titanium orthosilicate (C2), +1.5% equibiaxial strain in (001) by rigid-ion Morse (force field) -> energy relative to the unstrained cell 5.440 meV/atom, mean in-plane stress, positive in tension 2.882 GPa
Sr₂TiNbO₆ (strontium titanium niobium oxide) (P4/mmm), uniaxial [110] strain of +0.8% by r²SCAN -> volume 12.7 Å³ per atom
ordered ZnSe₀.₅Te₀.₅ (R3m) by PET-OMat-S+D3(BJ) (machine-learned potential) -> energy of formation -0.50 eV per atom
Al₂InPAs₂ (Imm2), with the lattice vectors of GaAl₂PAs₂ by PBE (remark: without LO-TO splitting) -> top optical phonon 458 cm⁻¹
TiZrPbSrO₆ (Pmm2) by PBE (remark: doubtful) -> mean electron mass 0.75 electron masses
InAl2N3 (Cmc21), -1% biaxial strain in the (001) plane by PET-OMat-S (machine-learned potential) -> volume 12.0 Å³ per atom
GeNb₂O₆ (R3) by PBEsol -> volume 13.4 Å³ per atom
AlBN2 (P3m1), -3.6% biaxial strain in the (0001) plane, other dimensions held by PW91 (remark: doubtful: it includes the strain energy of another functional's geometry) -> energy relative to the unstrained cell 41.66 meV/atom
Ge3Si5 (Pmm2), +3% biaxial strain in the (001) plane by GFN1-xTB (tight binding) -> computed smallest direct gap 0.219 eV
In₂B₂N₃P (Pmm2) by rev-vdW-DF2 -> density 4.381 g/cm³, mean distance to the nearest neighbour 1.834 Å, lattice constant a 3.449 Å, lattice constant b 6.372 Å, lattice constant c 5.592 Å, mean distance from the In site to its 3 nearest neighbours 1.930 Å
hexagonal lanthanum sesquioxide by optB88-vdW -> volume 16.6 Å³ per atom [observed: La2O3 (Ia-3): volume = 18.62 Å³/atom (diffraction)]
2H-WSSe (P6₃mc), shear strain of +1.5% between the [11̄00] and [112̄0] directions by PBE+D3(BJ) (remark: without LO-TO splitting) -> top optical phonon 416 cm⁻¹ [observed: WSSe (P3m1): highest zone-centre phonon = 422 cm⁻¹ (film, 1 layer, 10 K, Raman)]
MnMo₂CoGe₂ (manganese molybdenum cobalt germanide) (P3m1) by SevenNet-l3i5 (machine-learned potential) -> energy of formation -0.10 eV per atom
SnCaSe₂Te, free-standing 2D crystal, with the lattice vectors of PbSnSe₂Te by rev-vdW-DF2 -> mean distance to the nearest neighbour 2.829 Å, height between the outermost atoms 7.216 Å, mean distance from the Ca site to its 3 nearest neighbours 2.761 Å
InGaAsSb (P3m1), -0.75% equibiaxial strain in (0001) by HSEsol -> computed band gap 0.00 eV
titanium(IV) carbide (Fm3̄m), with the lattice vectors of HfC by PBE -> density of states within about 0.2 eV of the Fermi level 0.178 states/eV per atom, mean Fermi velocity 5.315 10⁵ m/s
layered hexagonal AlN (P63/mmc), at 10 GPa by GW (G0W0 from PBE) -> computed smallest direct gap 5.108 eV [observed: AlN (F-43m): smallest direct gap = 5.93 eV (film, spectroscopic ellipsometry)]
nickel disilicide (Fm3̄m) by PBE -> density of states within about 0.2 eV of the Fermi level 0.292 states/eV per atom, mean Fermi velocity 6.740 10⁵ m/s
rutile magnesium difluoride (P4₂/mnm) by HSE06 -> computed smallest direct gap 9.154 eV [observed: band gap = 12.2 eV]
ordered Ge₀.₆₂₅Si₀.₃₇₅ (P3m1) by PET-MAD-S 1.6 (machine-learned potential) (remark: without LO-TO splitting) -> top optical phonon 402 cm⁻¹
tetrataenite (FeNi), uniaxial [100] strain of +1.5% by LDA -> volume 10.4 Å³ per atom [observed: unstrained FeNi (P4/mmm): volume = 11.49 Å³/atom (diffraction)]
K2TaNbO6 (P4/mmm), at 4 GPa by PBEsol -> lattice constant a 3.962 Å, lattice constant c 7.925 Å, density 5.979 g/cm³, mean distance to the nearest neighbour 2.143 Å, shortest distance from K to its first shell of neighbours 2.795 Å, longest distance from K to its first shell of neighbours 2.809 Å
hexagonal zinc monosulfide, +0.75% equibiaxial strain in (101̄0) by HSE06@PBE -> computed band gap 3.36 eV [observed: unstrained ZnS (2H, P63mc): band gap = 3.91 eV (2 K, gap at Gamma)]
Co3In2Te2 (R-3m), spins ferromagnetic by r²SCAN (remark: doubtful) -> volume 19.7 Å³ per atom